Calculated properties

Formula; Symmetry; System; Method; Remark; Result; measured
trigonal Zn₄S₃Te; P3m1, trigonal; -; r²SCAN+D3(BJ); -; K0 71 GPa; -
monoclinic Sc₄InAlN₆; C2/m, monoclinic; +2% uniaxial strain along [001]; PET-OMat-S (machine-learned potential); -; atomic volume 11.4 Å^3/atom; -
cubic PdCuPtSn; F-43m, cubic; on the lattice of AgCuPtSn; PW91; -; "density of electronic states g(E) within roughly 0.2 eV on either side of the Fermi level 0.436 states/eV per atom; mean Fermi speed 8.112 10⁵ m/s"; -
α-Zr; P63/mmc; -; r2SCAN; -; density of electronic states g(E) within roughly 0.2 eV on either side of the Fermi level 0.836 states/eV per atom; -
tetragonal InGa₃Sb₄; P-4m2, tetragonal; Pmm2 order; PBE; -; calculated electronic band gap 0.00 eV; Ga0.75In0.25Sb (alloy, F-43m): band gap 0.5 eV (polycrystal, 300 K, electrical and optical)
zircon-type ScPO₄; I4₁/amd, tetragonal; +0.5% biaxial strain in the (001) plane; LDA; doubtful; electron effective mass 2.09 m0; -
orthorhombic AgAlOSe; Pmm2, orthorhombic; -; revPBE+D3(BJ); -; density of electronic states g(E) within roughly 0.2 eV on either side of the Fermi level 0.122 states/eV per atom; -
orthorhombic WMo₃S₈; Imm2, orthorhombic; -; LDA; -; formation energy from the elements -1.14 eV/atom; -
Sr2CrTeO6; P-1; -; r2SCAN; -; magnetic moment 0.00 μB per atom; -
monoclinic W₃MoSe₆Te₂; Pm, monoclinic; -; PBE+D3(BJ); -; "a 5.765 Å; unit-cell parameter b 3.334 Å; length of lattice vector c 13.12 Å; density 9.068 g/cc; mean distance to the closest neighbouring atom 2.565 Å; cell angle beta (conventional cell) 90.02 °"; -
orthorhombic Sc₇InN₈; Cmmm, orthorhombic; -; PET-MAD-S 1.6 (machine-learned potential); -; atomic volume 11.4 Å^3/atom; -
tetragonal CdZnS₂; P-4m2, tetragonal; +0.75% biaxial strain in the (001) plane; PBE+D3(BJ); -; calculated lowest direct band-gap energy E_dir 1.529 eV; -
monoclinic InGaAl₂Sb₄; Cm, monoclinic; +0.5% uniaxial strain along [001]; PBEsol; -; "maximum first-shell bond length around indium 2.812 Å; average transverse strain -0.134 %"; -
tetragonal HfNbN₂; P4/mmm, tetragonal; -; PBEsol; -; "a 3.137 Å; length of lattice vector c 4.444 Å; density 11.37 g/cc; mean distance to the closest neighbouring atom 2.218 Å"; -
tetragonal NbAs; I4₁md, tetragonal; -1.2% biaxial strain in the (001) plane; PBEsol; -; "energy difference ΔE with respect to the unstrained lattice 4.276 meV atom⁻¹; average in-plane stress (tensile positive) -3.571 GPa"; -
rocksalt TiN; -; -; vdW-DF-cx; -; "single-crystal elastic constant C44 167.6 GPa; ν_VRH 0.222; polycrystalline longitudinal elastic wave velocity vl 10.09 km s⁻¹; shear sound speed (polycrystalline) 6.033 km s⁻¹; Debye temperature from elastic constants 940.5 K"; C44 163 GPa (cubic), Poisson's ratio 0.19 (cubic), longitudinal speed of sound 9.4 km/s (Brillouin scattering), transverse speed of sound 5.72 km/s (Brillouin scattering), Debye temperature 636 K (rock-salt (B1))
orthorhombic CoFe; Cmm2, orthorhombic; +4.5% biaxial strain in the (010) plane; MACE-MPA-0 (machine-learned potential); -; "energy difference ΔE with respect to the unstrained lattice 48.75 meV atom⁻¹; average in-plane stress (tensile positive) 13.33 GPa"; -
cubic Sr₂NiWS₆; Fm-3m, cubic; -; PET-OMat-S (machine-learned potential); -; lowest optical phonon frequency at Γ (imaginary shown as negative) -135.4 cm^-1; -
tetragonal In₄P₂AsSb; P-4m2, tetragonal; at 4 GPa; PBEsol; without LO-TO splitting; highest-frequency Γ mode without LO–TO splitting 323 cm^-1; -
cubic Co₂RuSi; Fm-3m, cubic; on the lattice of Co2MnSi; LDA; -; lowest optical phonon frequency at Γ (imaginary shown as negative) 109.6 cm^-1; -
orthorhombic SnGe; Pmna, orthorhombic; -0.5% biaxial strain in the (001) plane; WC; -; calculated electronic band gap 0.00 eV; -
triclinic LuAgV₄O₁₂; P-1, triclinic; +0.5% biaxial strain in the (001) plane; PBEsol; -; "maximum first-shell bond length around oxygen 2.029 Å; strain perpendicular to the (001) plane -0.346 %"; -
monoclinic Sn₈SSe₄Te₃; Pm, monoclinic; on the lattice of Ge8SSe4Te3; r²SCAN+rVV10; -; "mean distance to the closest neighbouring atom 2.739 Å; mean distance between the tin site and the 3 closest atoms 2.782 Å"; -
orthorhombic Bi₂Se₃; Pnma, orthorhombic; -4.5% biaxial strain in the (010) plane; GFN1-xTB (tight binding); -; atomic volume 24.2 Å^3/atom; unstrained Bi2Se3 (Pnma): volume 28.11 Å³/atom (diffraction)
Rb2K3Cl5; C2/m; -1% biaxial strain in the (001) plane; SevenNet-0+D3(BJ) (machine-learned potential); -; "energy difference ΔE with respect to the unstrained lattice 0.543 meV atom⁻¹; average in-plane stress (tensile positive) -0.309 GPa"; -
cubic PbMoO₃; -; on the lattice of BaMoO3; PET-MAD-S 1.6 (machine-learned potential); -; "shear modulus (VRH average) 49.74 GPa; Young's modulus (Voigt–Reuss–Hill average) 135.6 GPa; single-crystal elastic constant C11 238.4 GPa; single-crystal elastic constant C12 129.0 GPa; single-crystal elastic constant C44 46.69 GPa; ν_VRH 0.363"; -
orthorhombic SrAg₂ZrSe₄; Cmm2, orthorhombic; -; PBE; doubtful; low-frequency dielectric constant 13.1; -
rhombohedral Hg₂BiBr; R3m, rhombohedral; -; PBE; -; formation energy from the elements -0.14 eV/atom; -
CoCu2Al; P4mm; -; PET-OMat-S (machine-learned potential); -; lowest optical phonon frequency at Γ (imaginary shown as negative) 175.9 cm^-1; -
hexagonal TaAl; P-6m2, hexagonal; -; PET-OMAD-S (machine-learned potential); -; formation energy from the elements -0.18 eV/atom; TaAl (phase not stated): formation enthalpy -19.2 kcal/mol (298 K)
trigonal WMoTe₄; P-3m1, trigonal; -; HSE06@PBE; -; calculated electronic band gap 1.14 eV; -
rhombohedral Ga₄Al₃As₇; R3m, rhombohedral; -; LDA; -; formation energy from the elements -0.40 eV/atom; -